First-principles data

Br10K3ORe2 [No. 139], -3% strain applied along the [001] axis / MACE-MPA-0 (machine-learned potential) / average volume per atom: 33.2 Å³ per atom
wurtzite GaSb [P63mc] / DFT-PBE / average volume per atom: 29.9 Å³ per atom
AlB3N4 [No. 12], biaxially strained by +1% in the (001) plane / rVV10 / average volume per atom: 9.5 Å³ per atom
cubic AlLaO3, biaxially strained by +1.5% in the (110) plane / PET-OMat-S (machine-learned potential) / average volume per atom: 11.3 Å³ per atom; vs expt.: unstrained AlLaO3 (Pm-3m): volume = 11.11 Å³/atom (diffraction)
YTi4Cu3O12 [Im-3], -0.8% uniaxial strain along [111] / DFT-PBE / average volume per atom: 10.4 Å³ per atom
AlO3Sc [No. 140], at a pressure of 16 GPa / PET-OMat-S (machine-learned potential) / average volume per atom: 9.0 Å³ per atom; vs expt.: AlO3Sc (Pnma) at ambient pressure: volume = 9.30 Å³/atom (293 K, diffraction)
BiS3Sb [No. 26] / MACE-MPA-0 (machine-learned potential) / average volume per atom: 26.6 Å³ per atom
Ga3Se2Te [No. 8] / PBE+D3(BJ) / average volume per atom: 26.3 Å³ per atom